Computed values

At the r2SCAN+rVV10 level, KC4Bi2Se (P2/m, No. 10) shows a formation energy of -0.28 eV/atom.
According to r2SCAN+U, BeNiAl4O8 (Cmc21) has a formation energy of -3.03 eV/atom.
At the DFT (r2SCAN) level, ZnAl2S4 (I-4, No. 82) shows a formation energy of -1.21 eV/atom.
According to r2SCAN+rVV10, La23EuCu23ZnBi32 (P1, No. 1) has a formation energy of -0.77 eV/atom.
According to DFT (PBEsol), In12Sn5Te12 (I-43m, No. 217) has a formation energy of -0.20 eV/atom.
At the DFT (r2SCAN) level, SrCa2SnTe4 (I4/mmm, No. 139) shows a formation energy of -1.51 eV/atom.
According to r2SCAN+rVV10, Ti6Hg2C5 (P6_3/mmc, No. 194) has a formation energy of -0.84 eV/atom.
According to r2SCAN+U, Y2NiCrO6 (P21/c) has a formation energy of -2.88 eV/atom.
According to hybrid DFT (HSE06), CuZn4AlS6 (C222, No. 21) has a formation energy of -0.97 eV/atom.
According to DFT (r2SCAN), Ru4B3 (P6_3mc, No. 186) has a formation energy of -0.27 eV/atom.
According to DFT (PBEsol), RaAcS2 (R-3m) has a formation energy of -2.02 eV/atom.
At the r2SCAN+rVV10 level, half-Heusler ZrCoSb shows a formation energy of -0.78 eV/atom.
According to DFT (r2SCAN), Zr4C3 (I4132) has a formation energy of -0.93 eV/atom.
According to r2SCAN+rVV10, AgZnInTe3 (Cm) has a formation energy of -0.38 eV/atom.
According to r2SCAN+rVV10, Mg2CdTe3 (P42/mnm) has a formation energy of -0.81 eV/atom.
According to DFT (r2SCAN), NaSr4SiS4 (P-421m) has a formation energy of -1.96 eV/atom.
According to DFT (r2SCAN), CaY5Al3 (Pnma, No. 62) has a formation energy of -0.31 eV/atom.
According to DFT (r2SCAN), cubic Laves phase YAl2 has a formation energy of -0.58 eV/atom. Experiment gives it a formation enthalpy of -160.4 kJ/mol (Calvet calorimetry).
At the DFT (r2SCAN) level, W6Fe6C (Fd-3m, No. 227) shows a formation energy of 0.05 eV/atom.
At the r2SCAN+rVV10 level, Cs2Ca6Au2SnSb3 (P4mm, No. 99) shows a formation energy of -0.93 eV/atom.
At the DFT (r2SCAN) level, Fe3Zn3B (Pm, No. 6) shows a formation energy of 0.15 eV/atom.
At the DFT (r2SCAN) level, SrCdB2O5 (P2_1/c, No. 14) shows a formation energy of -2.55 eV/atom.
According to DFT (r2SCAN), TiPt6Sb (R-3m, No. 166) (no spin) has a formation energy of -0.52 eV/atom.
According to DFT (r2SCAN), HfTaPd6 (P63/mmc) has a formation energy of -0.65 eV/atom.